Relaxed structures from a DFT study of interstitial Mo in WS2 (P63/mmc)

They can include metastable forms and reference structures, such as a clean host or a free molecule. Learned potentials proposed many of the starting structures, and made any amorphous part.

A periodic cell (MoS36W18, charge +2, atomic moments summing to 3.6 μB), relaxed in r2SCAN+rVV10 with forces of up to 0.25 eV/Å left:
55
Lattice="9.5115 0 0 4.7557 8.2372 0 0 0 12.4942" pbc="T T T"
S 1.637 0.928 1.626
S 4.777 0.91 1.59
S 7.954 0.921 1.622
S 3.193 3.648 1.587
S 6.368 3.652 1.575
S 9.539 3.652 1.59
S 4.789 6.4 1.629
S 7.952 6.403 1.591
S 11.119 6.399 1.592
W 6.348 1.83 3.148
W 4.778 4.542 3.143
W 7.944 4.563 3.143
W 11.119 4.564 3.149
W 9.532 7.313 3.15
W 3.211 1.831 3.168
W 9.54 1.833 3.177
W 6.38 7.313 3.177
W 12.688 7.306 3.174
S 1.624 0.916 4.727
S 4.79 0.909 4.716
S 7.941 0.914 4.715
S 3.201 3.661 4.715
S 6.361 3.651 4.707
S 9.534 3.665 4.713
S 4.781 6.385 4.71
S 7.96 6.391 4.714
S 11.114 6.394 4.715
S 3.206 1.805 7.706
S 6.366 1.806 7.715
S 9.534 1.804 7.714
S 4.786 4.544 7.717
S 7.953 4.542 7.706
S 11.118 4.53 7.697
S 6.37 7.284 7.71
S 9.525 7.293 7.694
S 12.701 7.286 7.705
W 11.1 6.363 9.24
W 1.633 0.895 9.25
W 4.786 0.886 9.271
W 7.939 0.886 9.26
W 3.2 3.635 9.273
W 6.375 3.636 9.281
W 9.537 3.654 9.27
W 4.778 6.368 9.261
W 7.973 6.364 9.263
S 3.202 1.802 10.83
S 6.363 1.798 10.836
S 9.54 1.812 10.809
S 4.779 4.543 10.838
S 7.954 4.546 10.842
S 11.119 4.551 10.825
S 6.388 7.281 10.802
S 9.54 7.283 10.821
S 12.646 7.258 10.81
Mo 4.752 8.185 12.42

A periodic cell (MoS36W18, charge +1, atomic moments summing to 2.5 μB), relaxed in r2SCAN+rVV10:
55
Lattice="9.5115 0 0 4.7557 8.2372 0 0 0 12.4942" pbc="T T T"
Mo 12.697 7.363 0.384
S 6.369 3.653 1.646
S 1.599 0.913 1.655
S 4.79 0.913 1.659
S 7.958 0.963 1.692
S 9.535 3.648 1.655
S 3.196 3.666 1.653
S 4.818 6.399 1.685
S 7.943 6.413 1.668
S 11.06 6.382 1.681
W 3.188 1.823 3.202
W 6.343 1.839 3.236
W 9.55 1.831 3.238
W 4.785 4.553 3.219
W 7.944 4.564 3.211
W 11.105 4.556 3.222
W 6.365 7.333 3.234
W 9.515 7.324 3.235
W 12.693 7.305 3.286
S 1.626 0.923 4.787
S 4.764 0.92 4.785
S 7.947 0.927 4.792
S 3.194 3.651 4.771
S 6.371 3.668 4.783
S 9.527 3.665 4.785
S 4.792 6.388 4.79
S 7.942 6.394 4.782
S 11.095 6.388 4.794
S 3.187 1.822 7.707
S 6.335 1.832 7.678
S 9.547 1.833 7.678
S 4.776 4.531 7.671
S 11.103 4.533 7.673
S 7.939 4.564 7.704
S 6.385 7.327 7.671
S 9.498 7.324 7.673
S 12.697 7.31 7.652
W 7.944 0.946 9.197
W 4.817 6.373 9.183
W 11.075 6.375 9.185
W 1.602 0.907 9.257
W 4.778 0.905 9.256
W 6.355 3.648 9.256
W 9.531 3.649 9.256
W 3.188 3.661 9.254
W 7.943 6.403 9.255
S 12.699 7.287 10.614
S 3.186 1.822 10.819
S 6.366 1.81 10.81
S 9.513 1.81 10.808
S 4.773 4.579 10.803
S 7.938 4.564 10.82
S 11.106 4.58 10.803
S 6.34 7.301 10.802
S 9.539 7.3 10.803

A periodic cell (MoS36W18, charge +1, atomic moments summing to 2.7 μB), relaxed in r2SCAN+rVV10 with forces of up to 0.24 eV/Å left:
55
Lattice="9.5115 0 0 4.7557 8.2372 0 0 0 12.4942" pbc="T T T"
S 7.926 6.406 1.447
S 4.733 0.943 1.47
S 7.894 0.89 1.512
S 1.57 0.969 1.457
S 3.148 3.689 1.494
S 6.303 3.659 1.492
S 9.469 3.656 1.481
S 4.742 6.423 1.486
S 11.081 6.416 1.499
W 3.158 1.841 3.032
W 9.483 1.828 3.047
W 4.742 4.591 3.049
W 7.89 4.578 3.04
W 11.037 4.568 3.037
W 6.367 7.365 2.982
W 9.469 7.356 3.015
W 6.306 1.826 3.053
W 12.668 7.302 3.073
S 1.58 0.929 4.585
S 4.726 0.927 4.609
S 7.907 0.913 4.626
S 3.11 3.668 4.636
S 6.32 3.667 4.615
S 9.463 3.656 4.602
S 7.909 6.433 4.575
S 10.986 6.389 4.612
S 4.883 6.45 4.571
Mo 12.793 5.779 6.04
S 3.139 1.859 7.836
S 6.304 1.856 7.809
S 9.492 1.857 7.814
S 4.688 4.604 7.842
S 7.9 4.606 7.821
S 6.311 7.344 7.839
S 9.487 7.338 7.842
S 11.082 4.616 7.858
S 12.63 7.304 7.871
W 1.557 0.943 9.389
W 4.733 0.943 9.386
W 7.904 0.96 9.367
W 3.133 3.681 9.425
W 6.321 3.686 9.375
W 9.479 3.681 9.386
W 4.743 6.436 9.418
W 7.899 6.433 9.395
W 11.045 6.428 9.445
S 6.323 1.861 10.933
S 9.471 1.852 10.942
S 7.889 4.588 10.942
S 3.143 1.84 10.956
S 4.737 4.589 10.955
S 11.048 4.582 10.975
S 6.319 7.352 10.963
S 9.461 7.36 10.968
S 12.654 7.367 10.953

A periodic cell (MoS36W18, charge +1, atomic moments summing to 2.5 μB), relaxed in r2SCAN+rVV10:
55
Lattice="9.5115 0 0 4.7557 8.2372 0 0 0 12.4942" pbc="T T T"
Mo 3.173 1.851 0.408
S 1.522 0.886 1.7
S 4.799 0.915 1.703
S 7.921 0.927 1.686
S 3.187 3.702 1.707
S 6.336 3.662 1.674
S 9.524 3.662 1.676
S 4.76 6.396 1.677
S 7.931 6.417 1.673
S 11.103 6.406 1.663
W 7.924 4.573 3.22
W 11.081 4.589 3.249
W 6.33 7.304 3.244
W 9.52 7.301 3.24
W 12.677 7.314 3.229
W 3.158 1.817 3.305
W 6.347 1.847 3.255
W 9.494 1.834 3.253
W 4.774 4.576 3.256
S 1.562 0.9 4.816
S 4.771 0.902 4.809
S 7.923 0.905 4.801
S 3.169 3.677 4.809
S 6.362 3.674 4.807
S 9.502 3.671 4.801
S 4.748 6.412 4.802
S 7.93 6.399 4.793
S 11.107 6.415 4.8
S 3.17 1.829 7.673
S 6.368 1.844 7.692
S 9.482 1.842 7.693
S 4.778 4.589 7.696
S 7.928 4.577 7.726
S 11.074 4.59 7.696
S 6.333 7.29 7.691
S 9.515 7.29 7.692
S 12.68 7.32 7.722
W 1.548 0.893 9.205
W 4.8 0.894 9.207
W 3.174 3.705 9.214
W 7.928 0.922 9.275
W 6.343 3.663 9.276
W 9.519 3.662 9.275
W 4.761 6.405 9.275
W 7.929 6.416 9.274
W 11.096 6.406 9.275
S 3.167 1.815 10.633
S 6.326 1.821 10.823
S 9.523 1.819 10.822
S 4.743 4.567 10.827
S 7.927 4.578 10.838
S 11.107 4.568 10.829
S 6.336 7.335 10.822
S 9.512 7.334 10.824
S 12.679 7.32 10.839

A periodic cell (MoS76W38, charge +3, atomic moments summing to 2.8 μB), relaxed in r2SCAN+rVV10:
115
Lattice="-11.0967 -8.2372 0 -12.6819 5.4914 0 -6.341 0 -12.4942" pbc="T T T"
Mo -6.341 0 -12.493
S -15.848 -7.319 -10.867
S -23.786 -4.571 -10.916
S -20.617 -4.563 -10.915
S -17.435 -4.576 -10.901
S -14.253 -4.562 -10.914
S -25.348 -1.827 -10.915
S -22.191 -1.829 -10.919
S -19.02 -1.84 -10.915
S -15.846 -1.838 -10.914
S -12.677 -1.821 -10.914
S -9.511 -1.828 -10.902
S -23.77 0.921 -10.916
S -20.612 0.901 -10.915
S -17.431 0.897 -10.913
S -14.276 0.916 -10.914
S -11.115 0.921 -10.914
S -7.93 0.917 -10.867
S -19.022 3.656 -10.867
S -15.853 3.66 -10.901
W -22.198 -3.656 -9.356
W -12.673 -3.653 -9.356
W -23.771 -0.913 -9.357
W -20.608 -0.922 -9.356
W -17.433 -0.926 -9.354
W -14.266 -0.915 -9.354
W -12.692 1.834 -9.355
W -9.541 1.848 -9.35
W -17.437 -6.386 -9.309
W -14.236 -6.388 -9.349
W -25.365 -3.656 -9.349
W -19.026 -3.665 -9.348
W -15.845 -3.663 -9.348
W -11.097 -0.909 -9.348
W -7.944 -0.926 -9.31
W -22.188 1.829 -9.349
W -19.022 1.795 -9.349
W -15.857 1.826 -9.347
W -17.419 4.565 -9.31
S -15.829 -7.309 -7.774
S -20.621 -4.571 -7.788
S -17.435 -4.561 -7.772
S -14.249 -4.569 -7.787
S -11.091 -4.574 -7.793
S -25.351 -1.82 -7.788
S -22.192 -1.829 -7.793
S -19.022 -1.834 -7.792
S -15.846 -1.832 -7.791
S -12.681 -1.825 -7.791
S -9.524 -1.836 -7.773
S -20.604 0.902 -7.787
S -17.439 0.899 -7.786
S -14.27 0.913 -7.791
S -11.108 0.927 -7.788
S -7.948 0.928 -7.775
S -19.022 3.636 -7.774
S -15.839 3.653 -7.772
S -12.683 3.665 -7.792
S -17.437 -6.411 -4.7
S -14.281 -6.399 -4.719
S -11.098 -6.382 -4.718
S -22.172 -3.674 -4.717
S -19.012 -3.673 -4.704
S -15.85 -3.659 -4.701
S -12.681 -3.645 -4.705
S -9.516 -3.648 -4.704
S -20.596 -0.91 -4.719
S -17.439 -0.921 -4.7
S -14.273 -0.914 -4.701
S -11.098 -0.912 -4.7
S -7.928 -0.917 -4.698
S -4.769 -0.926 -4.704
S -19.029 1.828 -4.699
S -15.871 1.823 -4.704
S -12.685 1.815 -4.72
S -9.499 1.825 -4.703
S -14.291 4.563 -4.717
W -12.701 -7.311 -3.182
W -22.176 -1.82 -3.182
W -12.683 3.639 -3.182
W -20.579 -4.594 -3.141
W -17.428 -4.58 -3.137
W -14.263 -4.572 -3.144
W -7.932 -4.576 -3.142
W -11.098 -4.541 -3.143
W -19.023 -1.838 -3.144
W -15.854 -1.831 -3.138
W -12.687 -1.82 -3.138
W -9.512 -1.824 -3.136
W -6.349 -1.833 -3.135
W -17.447 0.906 -3.136
W -14.275 0.917 -3.144
W -11.094 0.919 -3.143
W -7.922 0.91 -3.135
W -4.755 0.91 -3.143
W -15.884 3.642 -3.142
S -14.267 -6.406 -1.591
S -11.098 -6.402 -1.625
S -22.19 -3.663 -1.625
S -19.005 -3.667 -1.578
S -15.844 -3.662 -1.578
S -6.351 -3.667 -1.576
S -12.689 -3.643 -1.579
S -9.508 -3.647 -1.577
S -20.609 -0.918 -1.59
S -17.443 -0.925 -1.577
S -14.274 -0.908 -1.578
S -11.1 -0.906 -1.577
S -7.929 -0.917 -1.573
S -4.772 -0.92 -1.577
S -15.867 1.815 -1.578
S -12.685 1.83 -1.591
S -9.503 1.817 -1.576
S -6.334 1.825 -1.576
S -14.272 4.573 -1.625

A periodic cell (MoS76W38, charge +2, atomic moments summing to 3.6 μB), relaxed in r2SCAN+rVV10:
115
Lattice="-11.0967 -8.2372 0 -12.6819 5.4914 0 -6.341 0 -12.4942" pbc="T T T"
S -15.818 -7.289 -10.858
S -23.781 -4.566 -10.905
S -20.614 -4.568 -10.899
S -17.43 -4.578 -10.896
S -14.248 -4.565 -10.9
S -25.348 -1.817 -10.898
S -22.189 -1.827 -10.914
S -19.016 -1.838 -10.915
S -15.84 -1.837 -10.914
S -12.67 -1.818 -10.911
S -9.506 -1.815 -10.899
S -23.766 0.926 -10.91
S -20.608 0.91 -10.918
S -17.426 0.906 -10.918
S -14.268 0.923 -10.912
S -11.105 0.931 -10.897
S -7.96 0.954 -10.856
S -19.018 3.673 -10.855
S -15.847 3.673 -10.898
W -20.602 -0.915 -9.357
W -17.429 -0.919 -9.358
W -14.263 -0.91 -9.353
W -19.017 1.803 -9.352
W -17.434 -6.384 -9.306
W -14.228 -6.381 -9.318
W -25.359 -3.65 -9.339
W -19.02 -3.659 -9.342
W -15.841 -3.658 -9.342
W -22.194 -3.649 -9.345
W -12.668 -3.646 -9.347
W -23.763 -0.906 -9.346
W -11.095 -0.903 -9.34
W -7.943 -0.905 -9.309
W -22.181 1.838 -9.349
W -15.853 1.834 -9.349
W -12.691 1.839 -9.344
W -9.542 1.857 -9.312
W -17.411 4.583 -9.308
S -15.829 -7.304 -7.759
S -20.615 -4.552 -7.77
S -17.43 -4.556 -7.77
S -14.244 -4.552 -7.772
S -11.081 -4.565 -7.788
S -25.334 -1.821 -7.77
S -22.181 -1.82 -7.787
S -19.015 -1.824 -7.793
S -15.845 -1.824 -7.791
S -12.679 -1.818 -7.787
S -9.517 -1.829 -7.771
S -20.597 0.91 -7.79
S -17.436 0.906 -7.79
S -14.273 0.917 -7.789
S -11.118 0.924 -7.77
S -7.939 0.934 -7.757
S -19.018 3.646 -7.778
S -15.837 3.657 -7.77
S -12.679 3.669 -7.783
S -17.44 -6.415 -4.712
S -14.283 -6.403 -4.724
S -11.102 -6.392 -4.716
S -22.18 -3.68 -4.737
S -19.001 -3.67 -4.724
S -15.847 -3.662 -4.705
S -12.684 -3.651 -4.704
S -9.523 -3.656 -4.704
S -20.602 -0.917 -4.723
S -17.44 -0.927 -4.708
S -14.275 -0.922 -4.704
S -11.105 -0.922 -4.701
S -7.939 -0.926 -4.707
S -4.785 -0.924 -4.724
S -19.039 1.819 -4.706
S -15.876 1.806 -4.722
S -12.689 1.811 -4.724
S -9.504 1.806 -4.724
S -14.291 4.558 -4.735
W -12.708 -7.329 -3.186
W -20.578 -4.603 -3.182
W -17.429 -4.585 -3.15
W -22.177 -1.84 -3.186
W -19.025 -1.843 -3.154
W -14.279 0.913 -3.152
W -11.099 0.913 -3.152
W -4.761 0.905 -3.156
W -15.892 3.635 -3.177
W -12.686 3.639 -3.188
W -14.266 -4.579 -3.146
W -7.938 -4.584 -3.145
W -11.103 -4.549 -3.143
W -15.857 -1.836 -3.141
W -12.691 -1.827 -3.137
W -9.517 -1.831 -3.138
W -6.357 -1.84 -3.148
W -17.452 0.901 -3.147
W -7.926 0.903 -3.15
S -14.272 -6.419 -1.596
S -11.102 -6.419 -1.64
S -22.16 -3.7 -1.638
S -19.015 -3.677 -1.597
S -15.851 -3.669 -1.582
S -12.693 -3.652 -1.577
S -9.512 -3.655 -1.577
S -6.354 -3.672 -1.585
S -20.614 -0.93 -1.595
S -17.449 -0.928 -1.584
S -14.279 -0.909 -1.58
S -11.104 -0.907 -1.579
S -7.93 -0.919 -1.58
S -4.772 -0.929 -1.597
S -15.871 1.82 -1.594
S -12.69 1.832 -1.598
S -9.506 1.822 -1.596
S -6.339 1.82 -1.589
S -14.302 4.543 -1.636
Mo 0 0 0

A periodic cell (MoS76W38, atomic moments summing to 1.6 μB), relaxed in r2SCAN+rVV10:
115
Lattice="-11.0967 -8.2372 0 -12.6819 5.4914 0 -6.341 0 -12.4942" pbc="T T T"
Mo -26.952 -0.914 -12.092
S -23.787 -4.571 -10.888
S -20.603 -4.575 -10.9
S -17.414 -4.589 -10.862
S -22.2 -1.827 -10.887
S -19.016 -1.835 -10.903
S -15.851 -1.838 -10.886
S -12.682 -1.84 -10.887
S -9.512 -1.834 -10.9
S -23.801 0.903 -10.863
S -20.615 0.914 -10.903
S -17.436 0.923 -10.903
S -14.271 0.918 -10.9
S -11.096 0.916 -10.91
S -7.917 0.92 -10.887
S -19.016 3.667 -10.886
S -15.854 3.687 -10.863
S -15.868 -7.33 -10.802
S -14.267 -4.558 -10.803
S -25.35 -1.839 -10.804
W -17.462 -6.406 -9.282
W -25.354 -3.682 -9.284
W -22.188 -3.664 -9.334
W -19.017 -3.662 -9.334
W -15.864 -3.64 -9.282
W -12.669 -3.64 -9.283
W -23.755 -0.915 -9.284
W -20.602 -0.918 -9.341
W -17.436 -0.908 -9.34
W -14.266 -0.909 -9.333
W -11.097 -0.91 -9.341
W -7.931 -0.917 -9.333
W -22.197 1.828 -9.334
W -19.029 1.829 -9.341
W -15.853 1.835 -9.334
W -12.678 1.829 -9.341
W -9.515 1.828 -9.341
W -17.449 4.556 -9.282
W -14.267 -6.406 -9.166
S -20.604 -4.581 -7.781
S -22.158 -1.846 -7.76
S -19.017 -1.827 -7.782
S -15.855 -1.791 -7.757
S -12.677 -1.792 -7.756
S -9.518 -1.83 -7.78
S -20.608 0.911 -7.782
S -17.443 0.919 -7.782
S -14.265 0.921 -7.779
S -11.097 0.916 -7.782
S -7.962 0.901 -7.756
S -19.055 3.639 -7.757
S -12.653 3.637 -7.759
S -15.894 -7.346 -7.697
S -17.457 -4.563 -7.736
S -11.075 -4.565 -7.738
S -14.266 -4.528 -7.697
S -25.323 -1.856 -7.7
S -15.853 3.636 -7.735
S -11.148 -6.393 -4.773
S -22.209 -3.715 -4.774
S -19.009 -3.715 -4.775
S -9.549 -3.621 -4.775
S -20.607 -0.916 -4.827
S -17.385 -0.903 -4.775
S -18.985 1.868 -4.775
S -17.433 -6.421 -4.701
S -14.282 -6.406 -4.702
S -15.844 -3.668 -4.71
S -12.698 -3.648 -4.709
S -14.254 -0.913 -4.701
S -11.106 -0.906 -4.702
S -7.926 -0.905 -4.711
S -4.747 -0.906 -4.701
S -15.833 1.838 -4.71
S -12.687 1.815 -4.702
S -9.514 1.808 -4.711
S -14.278 4.568 -4.71
W -7.926 -4.534 -3.283
W -22.23 -1.854 -3.283
W -18.985 -1.853 -3.283
W -12.684 -7.321 -3.162
W -20.609 -4.574 -3.189
W -17.44 -4.581 -3.161
W -11.093 -4.578 -3.189
W -15.85 -1.829 -3.161
W -9.515 -1.829 -3.161
W -6.338 -1.831 -3.162
W -17.441 0.912 -3.189
W -12.682 3.655 -3.161
W -14.267 -4.578 -3.142
W -12.68 -1.83 -3.136
W -14.268 0.911 -3.136
W -11.099 0.916 -3.137
W -7.926 0.915 -3.141
W -4.756 0.913 -3.133
W -15.854 3.659 -3.141
S -20.608 -0.916 -1.836
S -14.256 -6.409 -1.58
S -11.057 -6.419 -1.642
S -15.861 -3.657 -1.591
S -12.661 -3.675 -1.592
S -9.482 -3.69 -1.642
S -6.37 -3.691 -1.642
S -22.183 -3.623 -1.642
S -19.034 -3.623 -1.642
S -17.477 -0.927 -1.642
S -14.276 -0.922 -1.578
S -11.087 -0.92 -1.578
S -7.927 -0.926 -1.591
S -4.763 -0.925 -1.579
S -15.876 1.817 -1.592
S -12.683 1.839 -1.578
S -6.346 1.84 -1.579
S -9.511 1.855 -1.592
S -14.259 4.579 -1.591

A periodic cell (MoS76W38, charge -2, atomic moments summing to 1.6 μB), relaxed in r2SCAN+rVV10 with forces of up to 0.10 eV/Å left:
115
Lattice="-11.0967 -8.2372 0 -12.6819 5.4914 0 -6.341 0 -12.4942" pbc="T T T"
Mo -27.011 -0.936 -12.061
S -15.978 -7.399 -10.886
S -23.789 -4.569 -10.876
S -20.606 -4.576 -10.884
S -17.418 -4.593 -10.86
S -14.244 -4.543 -10.86
S -25.328 -1.827 -10.868
S -22.205 -1.821 -10.867
S -19.018 -1.836 -10.889
S -15.847 -1.842 -10.876
S -12.676 -1.848 -10.866
S -9.512 -1.835 -10.876
S -23.794 0.907 -10.851
S -20.615 0.914 -10.882
S -17.435 0.921 -10.889
S -14.269 0.915 -10.886
S -11.096 0.913 -10.891
S -7.929 0.914 -10.867
S -19.026 3.655 -10.868
S -15.86 3.685 -10.86
W -17.461 -6.412 -9.275
W -25.362 -3.664 -9.286
W -22.192 -3.663 -9.32
W -19.018 -3.664 -9.322
W -15.854 -3.655 -9.285
W -12.66 -3.653 -9.261
W -23.764 -0.903 -9.265
W -20.602 -0.92 -9.321
W -17.433 -0.912 -9.327
W -14.264 -0.914 -9.32
W -11.098 -0.91 -9.317
W -7.931 -0.921 -9.309
W -22.194 1.828 -9.31
W -19.027 1.824 -9.318
W -15.851 1.833 -9.322
W -12.678 1.829 -9.326
W -9.518 1.826 -9.319
W -17.459 4.555 -9.272
W -14.271 -6.419 -9.211
S -20.605 -4.577 -7.765
S -19.013 -1.832 -7.766
S -15.85 -1.809 -7.753
S -9.518 -1.83 -7.755
S -20.605 0.907 -7.759
S -17.433 0.913 -7.767
S -14.264 0.919 -7.766
S -11.101 0.92 -7.76
S -12.667 3.648 -7.752
S -15.873 -7.336 -7.707
S -17.45 -4.565 -7.734
S -14.267 -4.564 -7.709
S -11.07 -4.566 -7.714
S -25.348 -1.843 -7.709
S -22.166 -1.847 -7.745
S -12.68 -1.8 -7.738
S -7.953 0.904 -7.737
S -19.046 3.638 -7.734
S -15.849 3.639 -7.732
S -11.147 -6.396 -4.768
S -22.21 -3.712 -4.77
S -19.012 -3.715 -4.771
S -9.551 -3.625 -4.771
S -20.609 -0.917 -4.817
S -17.388 -0.903 -4.773
S -18.986 1.868 -4.776
S -17.435 -6.424 -4.699
S -14.283 -6.408 -4.696
S -15.847 -3.67 -4.705
S -12.698 -3.654 -4.702
S -14.254 -0.914 -4.699
S -11.11 -0.909 -4.696
S -7.929 -0.909 -4.705
S -4.748 -0.907 -4.697
S -15.837 1.837 -4.705
S -12.688 1.817 -4.695
S -9.518 1.81 -4.704
S -14.276 4.57 -4.705
W -7.924 -4.536 -3.278
W -22.226 -1.852 -3.272
W -18.987 -1.853 -3.277
W -12.684 -7.32 -3.155
W -20.612 -4.566 -3.184
W -17.445 -4.585 -3.158
W -11.087 -4.586 -3.183
W -15.851 -1.826 -3.159
W -9.518 -1.834 -3.156
W -6.339 -1.837 -3.158
W -17.451 0.909 -3.186
W -12.679 3.659 -3.154
W -14.269 -4.582 -3.136
W -12.683 -1.831 -3.131
W -14.27 0.909 -3.132
W -11.102 0.914 -3.131
W -7.927 0.913 -3.137
W -4.758 0.913 -3.128
W -15.854 3.66 -3.137
S -20.596 -0.914 -1.779
S -14.258 -6.411 -1.572
S -11.052 -6.422 -1.63
S -15.867 -3.657 -1.589
S -12.66 -3.68 -1.588
S -9.478 -3.697 -1.634
S -6.378 -3.697 -1.634
S -22.181 -3.617 -1.629
S -19.033 -3.618 -1.634
S -17.482 -0.931 -1.636
S -14.28 -0.923 -1.571
S -11.09 -0.924 -1.573
S -7.929 -0.93 -1.585
S -4.765 -0.929 -1.573
S -15.881 1.815 -1.588
S -12.684 1.839 -1.572
S -6.349 1.837 -1.572
S -9.513 1.857 -1.588
S -14.259 4.579 -1.583

A periodic cell (MoS76W38, charge -4), relaxed in r2SCAN+rVV10:
115
Lattice="-11.0967 -8.2372 0 -12.6819 5.4914 0 -6.341 0 -12.4942" pbc="T T T"
Mo -26.949 -0.908 -12.006
S -15.926 -7.365 -10.896
S -14.264 -4.487 -10.887
S -25.29 -1.87 -10.894
S -23.79 -4.571 -10.825
S -20.603 -4.574 -10.84
S -17.414 -4.587 -10.83
S -22.202 -1.818 -10.825
S -19.016 -1.836 -10.844
S -15.852 -1.846 -10.821
S -12.677 -1.843 -10.822
S -9.51 -1.829 -10.838
S -23.796 0.908 -10.829
S -20.613 0.919 -10.844
S -17.431 0.923 -10.844
S -14.267 0.917 -10.838
S -11.094 0.917 -10.847
S -7.911 0.928 -10.822
S -19.006 3.668 -10.823
S -15.849 3.684 -10.831
W -22.19 -3.659 -9.277
W -19.015 -3.662 -9.276
W -20.6 -0.914 -9.278
W -17.436 -0.907 -9.276
W -14.264 -0.912 -9.273
W -11.094 -0.907 -9.274
W -7.924 -0.914 -9.274
W -22.195 1.832 -9.276
W -19.024 1.83 -9.277
W -15.85 1.837 -9.276
W -12.674 1.829 -9.275
W -9.515 1.83 -9.275
W -17.439 -6.385 -9.228
W -14.266 -6.403 -9.216
W -25.376 -3.672 -9.233
W -15.868 -3.668 -9.227
W -12.661 -3.664 -9.228
W -23.773 -0.896 -9.233
W -17.419 4.566 -9.232
S -15.849 -7.32 -7.677
S -20.603 -4.576 -7.72
S -17.456 -4.562 -7.677
S -14.264 -4.575 -7.674
S -11.072 -4.564 -7.681
S -25.363 -1.829 -7.681
S -22.175 -1.838 -7.707
S -19.017 -1.83 -7.72
S -15.849 -1.81 -7.703
S -12.68 -1.808 -7.7
S -9.512 -1.829 -7.716
S -20.607 0.916 -7.719
S -17.436 0.921 -7.719
S -14.264 0.921 -7.716
S -11.094 0.919 -7.712
S -7.939 0.908 -7.701
S -15.849 3.639 -7.68
S -19.035 3.655 -7.704
S -12.664 3.654 -7.705
S -20.608 -0.913 -4.776
S -17.43 -6.418 -4.663
S -14.28 -6.402 -4.666
S -11.146 -6.391 -4.739
S -22.204 -3.709 -4.739
S -19.009 -3.709 -4.738
S -15.845 -3.664 -4.669
S -12.694 -3.651 -4.667
S -9.546 -3.623 -4.739
S -17.388 -0.9 -4.737
S -14.254 -0.911 -4.662
S -11.104 -0.906 -4.662
S -7.925 -0.907 -4.668
S -4.745 -0.902 -4.662
S -15.836 1.838 -4.667
S -12.684 1.82 -4.663
S -9.512 1.816 -4.668
S -18.984 1.87 -4.74
S -14.272 4.576 -4.67
W -7.924 -4.529 -3.239
W -22.231 -1.852 -3.237
W -18.984 -1.853 -3.238
W -12.682 -7.309 -3.121
W -20.607 -4.557 -3.146
W -17.446 -4.576 -3.121
W -14.267 -4.581 -3.1
W -11.079 -4.584 -3.147
W -15.854 -1.82 -3.12
W -12.679 -1.825 -3.095
W -9.516 -1.837 -3.12
W -6.335 -1.836 -3.121
W -17.454 0.909 -3.146
W -14.265 0.913 -3.095
W -11.099 0.918 -3.095
W -7.923 0.915 -3.1
W -4.749 0.92 -3.092
W -15.851 3.665 -3.101
W -12.67 3.661 -3.121
S -20.607 -0.915 -1.716
S -11.045 -6.419 -1.59
S -12.656 -3.676 -1.55
S -9.473 -3.698 -1.589
S -6.378 -3.696 -1.588
S -22.178 -3.609 -1.59
S -19.034 -3.609 -1.589
S -17.486 -0.927 -1.59
S -15.877 1.819 -1.551
S -9.509 1.861 -1.551
S -14.253 -6.405 -1.529
S -15.864 -3.652 -1.548
S -14.277 -0.919 -1.534
S -11.085 -0.921 -1.534
S -7.926 -0.929 -1.547
S -4.76 -0.923 -1.536
S -12.68 1.844 -1.534
S -6.344 1.843 -1.536
S -14.252 4.585 -1.548
